Relaxed structures from a DFT study of Ir on Sr's site in SrBi2Ta2O9 (Cmc21)

They can include metastable forms and reference structures, such as a clean host or a free molecule. Learned potentials proposed many of the starting structures, and made any amorphous part.

A periodic cell (Bi16IrO72Sr7Ta16, charge +3), relaxed in HSE06 with forces of up to 0.13 eV/Å left:
112
Lattice="0 0 -11.1166 0 11.1055 -5.5583 12.5713 -2.7764 0" pbc="T T T"
O 1.607 8.417 -15.465
O 10.313 8.346 -15.392
O 6.258 8.432 -15.159
O 8.692 4.584 -14.157
O 0 6.717 -14.086
O 3.884 7.374 -14.116
Ta 10.508 4.126 -14.016
Ta 2.071 6.906 -14.014
Sr 0.003 9.776 -13.962
Bi 4.999 9.461 -13.577
Bi 5.043 3.96 -13.463
Bi 7.547 6.725 -13.513
O 10.504 2.656 -12.769
O 2.066 5.436 -12.764
O 1.673 8.304 -12.651
O 10.888 5.524 -12.649
O 10.5 8.317 -12.643
O 6.294 5.413 -12.352
O 6.273 8.229 -12.355
O 6.311 2.656 -12.314
O 8.783 0.895 -11.489
O 3.796 3.674 -11.489
O 8.628 6.562 -11.377
O 3.936 9.308 -11.376
O 0.001 4.469 -11.318
Ta 10.456 6.905 -11.295
Ta 2.114 9.681 -11.296
Ta 10.573 1.367 -11.159
Ta 2.004 4.142 -11.162
Sr -0.001 6.96 -11.219
O 0.002 9.965 -11.22
Bi 7.533 -1.231 -10.753
Bi 5.027 1.553 -10.7
Bi 7.517 4.336 -10.716
Bi 5.003 7.124 -10.731
O 10.444 2.815 -9.93
O 2.121 5.584 -9.926
O 10.839 5.569 -9.878
O 1.722 8.344 -9.881
O 10.387 8.339 -9.862
O 2.259 0.006 -9.827
O 10.887 0.089 -9.772
O 1.684 2.858 -9.779
O 6.337 0.125 -9.591
O 6.245 2.918 -9.585
O 6.282 5.678 -9.586
O 6.264 8.441 -9.617
O 3.914 7.323 -8.552
Sr 0 9.65 -8.605
Ta 10.504 -1.364 -8.485
O 8.661 -0.933 -8.489
Ta 2.071 1.411 -8.487
O 3.918 1.831 -8.526
O 8.656 4.549 -8.503
O 0.001 6.739 -8.549
O 0.004 1.166 -8.398
Sr 0.006 4.179 -8.381
Ta 10.487 4.227 -8.441
Ta 2.084 7.004 -8.445
Bi 7.596 1.154 -7.995
Bi 7.491 6.733 -7.998
Bi 5.102 9.559 -8.009
Bi 5.006 3.943 -7.948
O 2.08 -0.008 -7.078
O 10.548 2.75 -7.137
O 2.037 5.534 -7.13
O 10.938 5.596 -7.073
O 1.641 8.373 -7.075
O 10.818 8.352 -7.105
O 10.877 -0.028 -7.017
O 1.718 2.751 -7.02
O 6.286 -0.103 -6.803
O 6.287 2.649 -6.794
O 6.296 5.448 -6.772
O 6.262 8.204 -6.819
O 8.636 1.048 -5.819
Sr 0.006 1.384 -5.765
O 3.947 3.839 -5.794
O 8.644 6.677 -5.822
O 3.935 9.462 -5.834
Ta 10.458 1.393 -5.717
Ta 2.123 4.174 -5.712
Sr 0.003 6.864 -5.676
O 0.006 4.315 -5.622
Ta 10.422 6.945 -5.618
Ta 2.159 9.719 -5.621
O 0.003 10.569 -5.609
Bi 7.456 -1.249 -5.315
Bi 5.153 1.53 -5.272
Bi 7.518 4.289 -5.163
Bi 5.095 7.047 -5.22
O 10.491 2.865 -4.404
O 2.087 5.639 -4.394
O 2.199 0.005 -4.298
O 10.979 5.648 -4.347
O 10.75 0.063 -4.183
O 1.83 2.833 -4.184
O 6.327 0.08 -4.057
O 6.292 2.874 -4.029
O 6.312 5.667 -4.032
Ta 10.319 -1.383 -3.01
O 0.007 1.129 -3.033
Ta 2.263 1.392 -3.008
Sr 0.005 4.188 -2.921
O 8.556 -1.119 -2.769
O 4.029 1.659 -2.765
Bi 7.546 1.208 -2.354
O 1.763 0.024 -1.543
O 11.195 -0.326 -1.388
O 1.385 2.452 -1.389
O 6.312 -0.125 -1.227
Ir 0.004 1.036 -1.121

A periodic cell (Bi16IrO72Sr7Ta16, charge +2, net moment 1 μB), relaxed in HSE06 with forces of up to 0.11 eV/Å left:
112
Lattice="0 0 -11.1166 0 11.1055 -5.5583 12.5713 -2.7764 0" pbc="T T T"
O 10.388 8.65 -15.738
O 6.267 8.445 -15.142
O 8.672 4.561 -14.155
O 3.908 7.323 -14.186
O 12.558 3.938 -14.084
Ta 10.503 4.192 -14.023
Ta 2.091 6.958 -14.034
Sr 0.029 9.657 -13.96
Bi 5.05 3.953 -13.49
Bi 7.537 6.737 -13.474
Bi 5.069 9.538 -13.519
O 10.45 2.578 -12.846
O 10.437 8.172 -12.835
O 1.712 8.324 -12.689
O 10.856 5.439 -12.595
O 2.107 5.559 -12.643
O 6.291 2.659 -12.326
O 6.302 5.414 -12.326
O 6.271 8.2 -12.348
O 8.755 0.902 -11.428
O 12.539 1.702 -11.383
O 3.933 9.388 -11.386
Ta 10.561 1.417 -11.267
Ta 2.038 4.121 -11.266
O 8.642 6.569 -11.35
O 12.543 7.152 -11.309
O 3.856 3.729 -11.231
Ta 10.48 6.919 -11.191
Sr 0.045 6.97 -11.224
Ta 2.108 9.726 -11.249
Bi 7.497 -1.211 -10.767
Bi 5.05 1.608 -10.73
Bi 7.544 4.366 -10.709
Bi 5.05 7.152 -10.728
Ir 12.061 -1.44 -10.594
O 1.366 2.522 -10.128
O 10.443 2.817 -9.976
O 10.466 8.455 -10.011
O 1.723 8.327 -9.916
O 2.361 -0.07 -9.82
O 2.014 5.454 -9.818
O 10.846 5.613 -9.826
O 11.007 0.075 -9.746
O 6.316 0.149 -9.569
O 6.285 2.924 -9.561
O 6.322 5.719 -9.573
O 6.279 8.466 -9.567
O 12.498 -1.783 -8.746
O 3.879 1.906 -8.625
O 12.541 3.97 -8.559
O 8.561 -1.035 -8.463
Ta 2.115 1.398 -8.537
O 8.672 4.561 -8.52
O 3.896 7.313 -8.547
Sr 0.042 9.744 -8.494
Sr 0.013 4.249 -8.417
Ta 10.494 4.159 -8.425
Ta 2.069 6.972 -8.439
Ta 10.334 -1.374 -8.33
Bi 7.514 6.78 -7.978
Bi 5.049 9.548 -7.96
Bi 7.503 1.259 -7.921
Bi 5.038 4.02 -7.932
O 10.443 8.053 -7.355
O 1.986 0.041 -7.152
O 10.497 2.659 -7.207
O 1.632 2.784 -7.224
O 2.022 5.583 -7.083
O 1.599 8.366 -7.089
O 10.879 -0.144 -7.008
O 10.952 5.491 -6.999
O 6.323 -0.136 -6.781
O 6.251 2.661 -6.792
O 6.322 5.455 -6.781
O 6.282 8.227 -6.802
O 3.91 3.791 -5.854
O 8.666 0.994 -5.779
O 3.957 9.314 -5.809
O 12.545 1.573 -5.748
Ta 2.083 4.122 -5.698
O 8.64 6.628 -5.694
Sr 0.04 6.868 -5.66
Ta 10.426 6.919 -5.739
Ta 2.18 9.757 -5.675
Sr 0.051 1.357 -5.62
Ta 10.498 1.38 -5.611
O 0.032 10.606 -5.592
Bi 7.544 -1.153 -5.179
Bi 5.053 7.102 -5.163
Bi 5.003 1.562 -5.103
Bi 7.504 4.331 -5.138
O 10.479 2.914 -4.463
O 2.105 0.007 -4.374
O 1.729 2.747 -4.401
O 1.628 8.359 -4.376
O 2.051 5.526 -4.327
O 10.933 5.707 -4.291
O 10.875 0.122 -4.164
O 6.327 0.133 -3.999
O 6.236 2.933 -4.012
O 6.278 5.657 -3.982
O 0.038 1.132 -3.079
O 3.94 1.752 -3.056
O 8.763 -0.922 -2.87
Ta 2.086 1.396 -2.86
Sr 0.085 4.184 -2.916
Ta 10.569 -1.428 -2.834
Bi 7.613 1.164 -2.352
O 1.763 2.849 -1.671
O 2.215 -0.066 -1.62
O 6.324 -0.135 -1.237
O 11.138 -0.449 -1.15

A periodic cell (Bi16IrO72Sr7Ta16, charge +1), relaxed in HSE06:
112
Lattice="0 0 -11.1166 0 11.1055 -5.5583 12.5713 -2.7764 0" pbc="T T T"
O 1.64 8.342 -15.428
O 10.405 8.331 -15.447
O 6.243 8.468 -15.112
Ta 10.481 4.214 -14.055
O 8.648 4.577 -14.138
Ta 2.067 6.989 -14.054
O 3.904 7.332 -14.127
O 12.555 3.897 -14.023
Sr 12.56 6.967 -14.015
Bi 5.083 4.003 -13.553
Bi 7.542 6.762 -13.464
Bi 5.019 9.525 -13.463
O 10.397 2.684 -12.737
O 2.127 5.47 -12.725
O 10.435 8.286 -12.72
O 1.559 2.698 -12.561
O 10.869 5.505 -12.638
O 1.679 8.29 -12.643
O 6.243 2.651 -12.369
O 6.32 5.421 -12.35
O 6.265 8.206 -12.327
O 8.64 6.561 -11.35
Ir 12.552 -0.293 -11.262
O 8.554 1.019 -11.272
Ta 10.315 1.468 -11.255
O 12.55 1.639 -11.32
O 3.982 3.806 -11.29
Ta 2.221 4.242 -11.255
O 12.558 7.189 -11.323
O 3.909 9.332 -11.341
Sr 12.56 4.199 -11.226
Ta 10.475 6.929 -11.238
Ta 2.077 9.705 -11.237
Bi 7.502 -1.207 -10.691
Bi 5.04 1.576 -10.703
Bi 7.521 4.379 -10.694
Bi 5.034 7.159 -10.672
O 11.001 -0.007 -9.963
O 1.535 2.766 -9.968
O 2.135 -0.007 -9.877
O 10.418 2.807 -9.935
O 2.119 5.57 -9.923
O 10.876 5.588 -9.873
O 1.672 8.358 -9.876
O 10.449 8.385 -9.944
O 6.259 2.919 -9.561
O 6.307 5.706 -9.554
O 6.273 0.131 -9.547
O 6.245 8.497 -9.549
O 8.697 -0.916 -8.635
O 3.836 1.878 -8.642
O 12.559 3.901 -8.588
O 3.896 7.334 -8.553
Ta 10.511 -1.396 -8.466
Ta 2.031 1.381 -8.467
O 8.651 4.577 -8.547
O 12.557 -1.636 -8.428
Sr 12.555 1.425 -8.395
Ta 10.484 4.211 -8.42
Ta 2.057 6.984 -8.42
Sr 12.56 6.972 -8.44
Bi 7.528 1.198 -7.916
Bi 5.021 3.985 -7.937
Bi 7.558 6.755 -7.889
Bi 4.976 9.514 -7.871
O 10.482 2.731 -7.165
O 2.061 5.513 -7.152
O 10.413 8.215 -7.214
O 2.117 -0.032 -7.149
O 10.856 -0.015 -7.105
O 1.682 2.767 -7.107
O 10.921 5.503 -7.082
O 1.628 8.285 -7.086
O 6.304 -0.143 -6.776
O 6.208 2.618 -6.797
O 6.317 5.415 -6.781
O 6.243 8.192 -6.76
O 8.625 1.025 -5.788
O 3.915 3.79 -5.777
O 8.684 6.499 -5.798
O 3.861 9.284 -5.799
Sr 12.556 -1.385 -5.682
Ta 10.462 1.368 -5.678
O 12.555 1.617 -5.739
Ta 2.075 4.142 -5.678
Sr 12.559 4.134 -5.665
Ta 10.529 6.992 -5.679
O 12.556 7.184 -5.741
Ta 2.026 9.766 -5.677
Bi 5.002 1.614 -5.166
Bi 7.573 4.408 -5.165
Bi 7.513 -1.19 -5.13
Bi 5.007 7.14 -5.141
O 2.09 0.049 -4.374
O 10.48 2.828 -4.378
O 2.06 5.595 -4.368
O 10.855 0.044 -4.299
O 1.677 2.815 -4.303
O 10.907 5.572 -4.309
O 6.284 0.167 -4.015
O 6.256 2.909 -4.006
O 6.307 5.681 -4.001
O 12.552 -1.628 -3.052
O 8.686 -0.954 -2.971
Sr 12.555 1.419 -2.97
O 3.845 1.841 -2.97
Ta 10.499 -1.411 -2.902
Ta 2.042 1.368 -2.9
Bi 7.462 1.204 -2.427
O 2.127 -0.105 -1.644
O 10.971 -0.083 -1.441
O 6.274 -0.129 -1.227

A periodic cell (Bi16IrO72Sr7Ta16, net moment 1 μB), relaxed in HSE06:
112
Lattice="0 0 -11.1166 0 11.1055 -5.5583 12.5713 -2.7764 0" pbc="T T T"
O 10.405 8.314 -15.411
O 1.658 8.458 -15.404
O 6.279 8.472 -15.088
O 8.666 4.569 -14.154
O 0.013 6.705 -14.097
O 3.898 7.353 -14.134
Ta 10.5 4.189 -14.005
Ta 2.062 6.927 -14.008
Sr 12.54 6.998 -14.026
Bi 7.525 6.784 -13.453
Bi 5.003 9.538 -13.455
Bi 5.019 3.993 -13.427
O 2.108 5.406 -12.829
O 10.488 2.801 -12.671
O 10.875 5.571 -12.665
O 10.453 8.334 -12.663
O 1.682 8.232 -12.611
O 1.663 2.616 -12.537
O 6.281 2.673 -12.32
O 6.303 5.44 -12.315
O 6.239 8.203 -12.325
O 3.894 3.78 -11.377
O 3.908 9.356 -11.356
O 8.644 1.052 -11.32
O 0.011 4.459 -11.32
O 8.639 6.606 -11.305
Ta 2.058 9.715 -11.281
O 0.012 9.961 -11.341
Ta 10.504 1.349 -11.214
Ta 2.037 4.15 -11.197
Sr 12.525 4.178 -11.212
Ta 10.473 6.967 -11.235
Bi 7.546 -1.18 -10.658
Bi 5.011 1.593 -10.665
Bi 7.524 4.368 -10.672
Bi 5.013 7.147 -10.671
O 1.911 0.266 -10.197
O 2.122 5.719 -10.046
O 10.496 2.822 -9.898
O 10.867 5.585 -9.872
O 10.585 8.38 -9.887
O 10.85 0.067 -9.832
O 1.701 8.445 -9.831
O 1.739 2.989 -9.719
O 6.31 0.159 -9.545
O 6.244 2.935 -9.549
O 6.286 5.701 -9.54
O 6.252 8.483 -9.548
O 8.64 -0.971 -8.557
O 3.891 1.698 -8.615
Ta 10.502 -1.363 -8.496
Ta 2.026 1.427 -8.483
O 8.64 4.54 -8.542
O 0.015 6.723 -8.536
Ta 2.076 6.94 -8.48
Sr 12.524 6.914 -8.479
O 3.908 7.346 -8.548
O 12.544 -1.591 -8.407
Sr 12.521 1.403 -8.421
Ta 10.473 4.179 -8.444
Bi 7.55 1.181 -7.92
Bi 5.023 3.99 -7.891
Bi 7.524 6.756 -7.889
Bi 5.066 9.555 -7.92
O 2.107 -0.166 -7.345
O 2.101 5.417 -7.255
O 10.278 8.25 -7.168
O 10.839 -0.003 -7.077
O 10.501 2.754 -7.108
O 10.893 5.536 -7.081
O 1.721 2.666 -7.023
O 1.676 8.207 -7.005
O 6.3 -0.118 -6.767
O 6.246 2.627 -6.786
O 6.29 5.41 -6.774
O 6.261 8.198 -6.764
O 12.552 7.346 -5.871
O 3.918 3.788 -5.768
O 8.622 6.535 -5.755
Sr 12.522 -1.39 -5.706
O 8.639 1.017 -5.739
Sr 12.528 4.11 -5.661
Ta 2.078 4.16 -5.683
O 0.017 4.374 -5.748
Ta 10.438 6.961 -5.675
O 3.945 9.376 -5.669
Ta 2.119 9.643 -5.727
Ta 10.477 1.349 -5.65
Bi 5.073 1.595 -5.164
Bi 7.53 -1.184 -5.13
Bi 7.549 4.361 -5.101
Bi 5.038 7.141 -5.098
O 2.061 0.186 -4.543
O 2.097 5.68 -4.475
O 10.92 -0.008 -4.297
O 10.502 2.803 -4.339
O 10.939 5.594 -4.349
O 1.687 2.847 -4.236
O 6.298 0.135 -3.988
O 6.273 2.916 -3.995
O 6.316 5.71 -3.983
O 8.621 -1.015 -3.024
Ta 2.162 1.374 -2.965
O 3.953 1.793 -2.937
Ta 10.435 -1.371 -2.823
Sr 12.55 1.377 -2.841
O 0.006 1.109 -2.702
Bi 7.541 1.234 -2.318
O 2.329 -0.343 -1.914
O 10.79 0.046 -1.572
O 6.325 -0.122 -1.213
Ir 0.766 0.851 -0.771

A periodic cell (Bi16IrO72Sr7Ta16, charge -1), relaxed in HSE06:
112
Lattice="0 0 -11.1166 0 11.1055 -5.5583 12.5713 -2.7764 0" pbc="T T T"
O 1.691 8.365 -15.456
O 6.293 8.463 -15.139
O 9.72 7.853 -14.932
O 8.679 4.568 -14.166
O 3.947 7.304 -14.162
O 0.013 6.716 -14.065
Ta 10.512 4.166 -14.026
Ta 2.11 6.954 -14.035
Sr 0.075 9.677 -13.974
Bi 7.58 6.725 -13.545
Bi 5.043 9.533 -13.465
Bi 4.99 3.969 -13.432
O 2.115 5.513 -12.753
O 1.734 2.794 -12.688
O 10.892 5.601 -12.699
O 1.733 8.294 -12.662
O 10.477 2.88 -12.575
O 10.619 8.438 -12.521
O 6.27 2.619 -12.363
O 6.3 5.4 -12.345
O 6.264 8.187 -12.348
O 8.672 1.024 -11.35
O 3.929 3.808 -11.402
O 8.68 6.6 -11.357
O 3.935 9.388 -11.394
Ta 10.519 1.402 -11.255
O 0.026 4.453 -11.297
O 0.027 9.928 -11.26
Ta 2.058 4.138 -11.244
Ta 10.512 6.936 -11.207
Sr 0.032 6.959 -11.249
Ta 2.095 9.745 -11.224
Bi 5.06 7.113 -10.75
Ir 11.809 -1.932 -10.696
Bi 7.55 -1.2 -10.713
Bi 5.071 1.566 -10.72
Bi 7.556 4.364 -10.708
O 10.918 -0.171 -10.067
O 2.108 5.657 -9.975
O 2.311 0.004 -9.907
O 10.901 5.498 -9.92
O 1.71 8.395 -9.858
O 10.506 2.664 -9.788
O 1.813 2.875 -9.823
O 10.503 8.216 -9.713
O 6.323 0.143 -9.588
O 6.276 2.922 -9.593
O 6.308 5.69 -9.611
O 6.249 8.477 -9.603
O 0.004 1.101 -8.792
O 8.657 -0.894 -8.592
O 8.671 4.559 -8.584
Ta 10.425 -1.523 -8.541
Ta 2.149 1.406 -8.521
Sr 12.56 1.373 -8.519
O 3.973 1.752 -8.505
O 0.003 6.703 -8.511
Ta 2.084 6.967 -8.467
O 3.917 7.364 -8.519
Ta 10.519 4.235 -8.405
Sr 12.565 6.997 -8.421
Bi 5.028 9.494 -7.954
Bi 7.576 1.191 -7.925
Bi 5.042 3.966 -7.922
Bi 7.584 6.754 -7.939
O 1.992 -0.026 -7.179
O 10.89 0.006 -7.212
O 2.099 5.491 -7.199
O 1.645 2.706 -7.121
O 10.889 5.62 -7.104
O 1.63 8.313 -7.071
O 10.488 2.828 -7.045
O 6.341 -0.15 -6.807
O 6.286 2.666 -6.776
O 6.328 5.416 -6.823
O 6.284 8.198 -6.814
O 10.673 8.579 -6.843
O 8.654 6.637 -5.956
O 8.663 1.007 -5.825
O 3.919 3.764 -5.838
O 0.008 4.383 -5.776
O 3.944 9.309 -5.823
Ta 10.515 1.326 -5.745
Sr 0.025 1.363 -5.695
Ta 2.076 4.132 -5.713
Sr 0.006 6.906 -5.697
Ta 2.138 9.735 -5.684
O 12.567 7.335 -5.606
Ta 10.429 7.014 -5.473
Bi 7.523 4.297 -5.184
Bi 5.067 7.126 -5.165
Bi 7.555 -1.206 -5.136
Bi 5.014 1.587 -5.103
O 10.881 -0.069 -4.414
O 2.144 0.077 -4.407
O 10.947 5.514 -4.371
O 2.077 5.598 -4.42
O 10.519 2.708 -4.274
O 1.718 2.819 -4.338
O 6.35 5.694 -4.07
O 6.336 0.136 -4.008
O 6.28 2.916 -4.023
O 0.042 1.181 -3.074
O 8.689 -1.068 -3
O 3.919 1.782 -3.035
Ta 10.554 -1.308 -2.871
Ta 2.053 1.418 -2.854
Sr 0.046 4.197 -2.942
Bi 7.574 1.174 -2.348
O 2.142 -0.098 -1.654
O 10.831 0.209 -1.731
O 6.316 -0.131 -1.227

A periodic cell (Bi16IrO72Sr7Ta16, charge +3, net moment 2 μB), relaxed in HSE06 with forces of up to 0.12 eV/Å left:
112
Lattice="0 0 -11.1166 0 11.1055 -5.5583 12.5713 -2.7764 0" pbc="T T T"
O 10.551 8.68 -15.819
O 1.64 8.449 -15.452
O 6.286 8.437 -15.138
O 8.69 4.574 -14.161
O 3.913 7.339 -14.159
Ta 10.52 4.23 -14.064
O 0.001 6.738 -14.128
Ta 2.096 6.928 -14.004
Sr 0.083 9.698 -13.926
Bi 4.891 3.916 -13.468
Bi 7.502 6.726 -13.496
Bi 5.035 9.529 -13.539
O 10.623 8.225 -12.886
O 10.48 2.634 -12.843
O 2.085 5.403 -12.805
O 10.893 5.468 -12.626
O 1.738 8.268 -12.615
O 6.254 2.67 -12.317
O 6.247 5.452 -12.292
O 6.251 8.215 -12.35
O 1.231 2.288 -12.138
O 3.788 3.697 -11.49
O 8.747 0.945 -11.4
O 0.007 4.519 -11.355
O 8.66 6.599 -11.427
O 3.94 9.453 -11.391
Ta 10.515 1.479 -11.287
Ta 10.486 6.898 -11.238
Sr 0.071 7.01 -11.171
O 12.556 7.128 -11.226
Ta 2.118 9.749 -11.201
Ta 1.993 4.14 -11.146
Ir 12.128 -1.392 -11.009
Bi 7.503 -1.238 -10.787
Bi 5.075 1.536 -10.779
Bi 7.462 4.322 -10.759
Bi 5.04 7.115 -10.778
O 10.395 8.471 -10.085
O 11.136 0.025 -9.962
O 10.445 2.811 -9.951
O 2.097 5.649 -9.966
O 2.417 0.047 -9.909
O 10.802 5.617 -9.84
O 1.774 8.406 -9.831
O 6.344 0.123 -9.593
O 6.234 2.912 -9.571
O 1.854 2.984 -9.626
O 6.27 5.686 -9.591
O 6.282 8.422 -9.587
O 0.074 1.059 -9.081
O 8.723 -1.012 -8.588
O 12.563 3.997 -8.553
Ta 2.195 1.419 -8.461
O 8.662 4.519 -8.497
O 3.933 7.326 -8.474
Sr 0.036 9.673 -8.477
Ta 10.501 -1.357 -8.429
O 3.998 1.723 -8.365
Sr 0.064 4.247 -8.365
Ta 10.476 4.168 -8.425
Ta 2.11 6.977 -8.391
Bi 7.521 1.231 -7.959
Bi 7.459 6.721 -8.018
Bi 5.052 9.483 -7.998
Bi 4.979 3.963 -7.904
O 10.326 8.079 -7.371
O 1.898 -0.024 -7.157
O 10.53 2.687 -7.195
O 2.056 5.471 -7.167
O 10.998 -0.083 -7.124
O 1.626 2.661 -7.006
O 10.924 5.525 -7.003
O 1.647 8.303 -7.012
O 6.314 -0.117 -6.794
O 6.244 2.614 -6.764
O 6.288 5.395 -6.79
O 6.294 8.203 -6.814
O 0.084 10.798 -5.914
O 8.707 0.955 -5.847
O 3.901 3.735 -5.807
Ta 10.329 6.925 -5.765
O -0.001 4.376 -5.712
O 8.577 6.623 -5.654
O 4.057 9.308 -5.744
Sr 0.056 1.349 -5.569
Ta 10.517 1.388 -5.644
Ta 2.07 4.099 -5.622
Sr 0.06 6.89 -5.644
Ta 2.305 9.738 -5.64
Bi 7.536 -1.201 -5.201
Bi 5.035 1.531 -5.229
Bi 5.064 7.069 -5.153
Bi 7.463 4.276 -5.114
O 10.474 2.904 -4.461
O 2.095 5.64 -4.426
O 2.125 0.109 -4.35
O 10.95 5.766 -4.313
O 10.876 0.096 -4.225
O 1.692 2.873 -4.142
O 6.31 0.103 -4.027
O 6.213 2.837 -4.008
O 6.279 5.644 -4.004
O 12.537 -1.724 -3.089
O 8.692 -0.916 -2.952
Ta 10.48 -1.463 -2.949
Sr 0.003 4.199 -2.859
Ta 1.98 1.33 -2.746
O 3.748 1.916 -2.716
Bi 7.538 1.178 -2.422
O 2.263 -0.25 -1.706
O 11.071 -0.362 -1.32
O 6.288 -0.101 -1.234

A periodic cell (Bi16IrO72Sr7Ta16, charge +3), relaxed in DD-RSH-CAM:
112
Lattice="0 0 -11.1166 0 11.1055 -5.5583 12.5713 -2.7764 0" pbc="T T T"
O 1.597 8.415 -15.486
O 10.356 8.343 -15.393
O 6.22 8.479 -15.158
O 8.718 4.579 -14.174
O 0.001 6.733 -14.099
O 3.859 7.378 -14.138
Ta 10.525 4.125 -14.02
Ta 2.054 6.906 -14.019
Sr 0.002 9.775 -13.983
Bi 4.99 9.441 -13.512
Bi 5.042 3.935 -13.408
Bi 7.548 6.713 -13.441
O 10.539 2.682 -12.757
O 2.035 5.462 -12.753
O 10.9 5.534 -12.667
O 1.661 8.312 -12.669
O 10.526 8.326 -12.646
O 6.274 2.607 -12.307
O 6.331 5.364 -12.343
O 6.24 8.184 -12.347
O 8.811 0.899 -11.506
O 3.769 3.679 -11.502
O 8.658 6.561 -11.392
O 3.905 9.3 -11.395
O 0.001 4.458 -11.33
Ta 10.48 6.905 -11.305
Ta 2.091 9.681 -11.306
Ta 10.589 1.366 -11.158
Ta 1.988 4.14 -11.161
Sr 12.57 4.18 -11.231
O 0.001 9.952 -11.238
Bi 7.539 -1.22 -10.678
Bi 7.517 4.343 -10.657
Bi 4.994 7.13 -10.668
Bi 5.023 1.562 -10.632
O 10.481 2.797 -9.921
O 2.084 5.569 -9.92
O 10.85 5.562 -9.894
O 1.711 8.338 -9.897
O 10.424 8.33 -9.87
O 2.217 0.003 -9.83
O 10.902 0.076 -9.794
O 1.671 2.848 -9.799
O 6.373 0.172 -9.589
O 6.206 2.962 -9.58
O 6.316 5.719 -9.58
O 6.218 8.483 -9.613
O 0 6.752 -8.559
O 3.885 7.317 -8.577
Sr -0.001 9.648 -8.618
Ta 10.523 -1.365 -8.493
O 8.686 -0.932 -8.516
Ta 2.055 1.411 -8.494
O 3.893 1.827 -8.549
O 8.681 4.547 -8.528
Ta 2.061 7.008 -8.451
O 0.004 1.173 -8.406
Sr 0.006 4.186 -8.395
Ta 10.504 4.232 -8.448
Bi 7.604 1.133 -7.935
Bi 5.008 3.933 -7.884
Bi 7.487 6.717 -7.939
Bi 5.102 9.547 -7.943
O 2.053 -0.002 -7.083
O 10.572 2.769 -7.128
O 2.01 5.551 -7.124
O 10.941 5.605 -7.092
O 1.636 8.382 -7.094
O 10.826 8.369 -7.111
O 10.889 -0.014 -7.044
O 1.706 2.765 -7.045
O 6.323 -0.15 -6.794
O 6.25 2.597 -6.791
O 6.33 5.401 -6.766
O 6.219 8.153 -6.815
O 3.903 9.478 -5.85
O 8.671 1.043 -5.832
Sr 0.007 1.382 -5.788
O 3.915 3.844 -5.806
O 8.675 6.696 -5.835
Ta 10.486 1.396 -5.727
Ta 2.098 4.176 -5.723
Sr 0.003 6.871 -5.685
O 0.003 10.55 -5.654
O 0.007 4.319 -5.647
Ta 10.446 6.95 -5.625
Ta 2.134 9.725 -5.627
Bi 7.448 -1.244 -5.251
Bi 5.156 1.542 -5.215
Bi 5.094 7.057 -5.15
Bi 7.526 4.305 -5.098
O 10.524 2.843 -4.389
O 2.055 5.62 -4.381
O 10.987 5.645 -4.369
O 2.166 -0.003 -4.307
O 10.794 0.044 -4.217
O 1.791 2.817 -4.216
O 6.358 0.122 -4.059
O 6.267 2.913 -4.032
O 6.35 5.708 -4.028
Ta 10.346 -1.381 -3.035
O 0.008 1.1 -3.034
Ta 2.238 1.394 -3.033
Sr 0.006 4.194 -2.936
O 8.591 -1.102 -2.824
O 3.995 1.676 -2.81
Bi 7.551 1.189 -2.297
O 1.755 0.041 -1.55
O 11.209 -0.321 -1.42
O 1.372 2.456 -1.421
O 6.357 -0.179 -1.225
Ir 0.004 1.043 -1.14
